{"formula": "V3O2Te4", "sg": "C2/m", "xc": "r²SCAN", "mean atomic volume [A^3/atom]": 25}
{"formula": "La5Se7", "sg": "C2/m", "xc": "optB86b-vdW", "mean atomic volume [A^3/atom]": 30}
{"formula": "Cu2MgSiTeSe3", "sg": "Cm", "xc": "r²SCAN", "mean atomic volume [A^3/atom]": 23}
{"formula": "Bi4Si3O12", "sg": "I-43d", "lab value": "volume 14.38 Å³/atom (diffraction)", "xc": "r2SCAN+rVV10", "mean atomic volume [A^3/atom]": 14}
{"formula": "LiBi4Nb3O14", "sg": "C2/c", "lab value": "volume 13.56 Å³/atom (293 K, diffraction)", "xc": "r2SCAN+rVV10", "mean atomic volume [A^3/atom]": 13}
{"formula": "BaPdAs", "sg": "P-6m2", "xc": "r²SCAN", "mean atomic volume [A^3/atom]": 26}
{"formula": "MgFeCrO4", "sg": "Imma", "xc": "r²SCAN", "mean atomic volume [A^3/atom]": 11}
{"formula": "BiScS3", "sg": "Pnma", "xc": "rev-vdW-DF2", "mean atomic volume [A^3/atom]": 22}